Computed values

According to r2SCAN meta-GGA, the (010) surface of Zn2GaO2N (space group Cmc21) has a r2SCAN molecular adsorption energy of H2O of -1.28 eV.

According to HSE06 hybrid DFT, SrTi2O4 (space group Cmcm) has a total magnetic moment per atom of 0.00 μB per atom.

At the r2SCAN meta-GGA level, GaNb7O12 (space group P1) shows an incompressibility of 222 GPa.

According to HSE06 hybrid DFT, Co2Hf2Na5O24TlV6 (space group C2, #5) has a calculated Eg of 3.64 eV.

When Lu2SiO5 (C2/c) is measured, the shear modulus is 71 GPa (polycrystal, 295 K, impulse excitation) and the Young's modulus is 176 GPa (polycrystal, 295 K, impulse excitation). At the r2SCAN meta-GGA level, X2-lutetium orthosilicate (space group C2/c, #15) shows a G-modulus of 68 GPa and an E of 169 GPa.

At the r2SCAN+rVV10 level, the F24P8PtRu (11-20) surface (space group R3m, #160) shows a specific surface energy of 0.07 J/m2.

At the r2SCAN+rVV10 level, Pb3Ir2S3 (space group R-3) shows a mass density of 10.36 g cm⁻³, a signed distance to the hull of all other phases (positive above) of 157 meV atom⁻¹ and an atomization energy per atom of 4.56 eV per atom.

At the r2SCAN meta-GGA level, BaGe3Ir (space group P4/nmm, #129) shows an incompressibility of 82 GPa.